Simulation summary

* ordered Sn$_{0.25}$Si$_{0.25}$Ge$_{0.5}$ (P3m1), (0001)-plane biaxial strain: +1.6%: PBE lattice constant a 4.248 Å, cell length c 20.35 Å, calculated density 4.575 g/cm³, mean NN distance 2.520 Å, shortest Sn–X distance (X in the first shell) 2.633 Å, maximum distance from Sn to its first-shell neighbors 2.692 Å
* Mg$_2$TiSiO$_6$ (R3): PBEsol CBM effective mass 1.98 m0
* ordered In$_{0.5}$Al$_{0.25}$Ga$_{0.25}$Sb$_{0.75}$As$_{0.25}$ (Cm): r2SCAN (remark: without LO-TO splitting) top zone-centre optical mode 325 1/cm
* Ge3C (P3m1): SCAN volume per atom 17 A^3/atom
* ordered GaP$_{0.4}$As$_{0.6}$ (I$\bar{4}$m2), under uniaxial strain of -1% in the [100] direction: vdW-DF-C09 CBM effective mass 0.04 m0
* ordered Sc$_{0.6}$In$_{0.4}$N (R$\bar{3}$m): PET-OMAD-S (machine-learned potential) volume per atom 12 A^3/atom
* ScZnAuC2 (P-4m2): PBE volume per atom 15 A^3/atom
* Mg2Zn2STe3 (Pmm2): PET-OMat-S (machine-learned potential) Hill-averaged shear modulus G$_H$ 17.51 GPa, modulus of elasticity (Hill average) 46.01 GPa, Poisson's ratio (Hill) 0.314, speed of sound (longitudinal, polycrystalline) 3.903 km s⁻¹, transverse elastic wave velocity in the polycrystal 2.034 km s⁻¹, Debye characteristic temperature from elastic data 220.2 K
* NiCl$_2$, two-dimensional crystal: PBE+U conduction band minimum below the vacuum level 4.6 eV
* baddeleyite-type TiO$_2$ (P2$_1$/c), (010)-plane biaxial strain: -0.5%: r2SCAN theoretical bandgap energy 2.6 eV; vs measured: unstrained TiO2 (anatase, I41/amd): band gap = 3.2 eV (bulk value)
* BiTe (P-3m1), -0.8% biaxial strain in the (0001) plane: PET-MAD-S 1.6+D3(BJ) (machine-learned potential) energy relative to the unstrained structure 0.627 meV atom⁻¹, average in-plane stress (σ$_{xx}$ + σ$_{yy}$)/2 (tensile > 0) -0.377 GPa
* Hf$_2$S$_3$O (P2$_1$), (001)-plane biaxial strain: +1.2%: PBE lattice constant a 5.914 Å, length of lattice vector b 6.055 Å, cell length c 6.542 Å, calculated density 6.683 g/cm³, mean NN distance 2.302 Å, shortest O–X distance (X in the first shell) 2.104 Å
* Pb$_2$BiTaO$_6$ (Pmm2), 1.5 GPa: rev-vdW-DF2 maximum distance from Bi to its first-shell neighbors 2.347 Å, change in cell volume -2.602 %
* In2Ga3Sb5 (C2): r2SCAN+SOC Hill-averaged shear modulus G$_H$ 28.45 GPa, modulus of elasticity (Hill average) 71.23 GPa, Poisson's ratio (Hill) 0.252, empirically estimated Vickers hardness 4.296 GPa, speed of sound (longitudinal, polycrystalline) 3.926 km s⁻¹, transverse elastic wave velocity in the polycrystal 2.261 km s⁻¹
* Ba3LuV4O12 (R-3m): PBE+U ΔE$_f$ -2.9 eV per atom
* ordered Ba$_{0.5}$Ca$_{0.5}$SnO$_3$ (Fm$\bar{3}$m): WC volume per atom 14 A^3/atom
* Ag$_4$OS (P$\bar{4}$3m): r2SCAN ΔE$_f$ -0.1 eV per atom
* rock-salt RbBr (Fm-3m), at 1 GPa: r2SCAN CBM effective mass 0.38 m0
* Al4SbAs3 (P-43m): PBEsol elastic stiffness constant C$_{44}$ 46.49 GPa, Poisson's ratio (Hill) 0.271, empirically estimated Vickers hardness 5.453 GPa, speed of sound (longitudinal, polycrystalline) 5.455 km s⁻¹, transverse elastic wave velocity in the polycrystal 3.058 km s⁻¹, Debye characteristic temperature from elastic data 349.2 K
* HgS (P6$_3$mc): LDA (remark: without LO-TO splitting) top zone-centre optical mode 296 1/cm; vs measured: HgS (cinnabar, P3121): highest zone-centre phonon = 347.6 cm⁻¹ (powder, Raman spectroscopy)
* ordered Bi$_2$S$_{1.5}$Te$_{1.5}$, two-dimensional crystal, strained +0.8% along both in-plane axes: HSE06 theoretical bandgap energy 0.9 eV
* ordered Ga$_{0.5}$Al$_{1.5}$O$_3$ (R32), 38% unlike-species pairs, R32 ordering: PBE calculated density 4.523 g/cm³, mean NN distance 1.882 Å, lattice constant a 4.867 Å, cell length c 26.48 Å
* HfWO$_5$ (Pmc2$_1$): LDA (remark: doubtful: it includes the strain energy of another functional's geometry) ΔE$_f$ -2.8 eV per atom
* CsHf$_2$P$_2$ (I4/mmm): PBE electronic density of states near the Fermi level (within about 0.2 eV) 0.482 states/eV per atom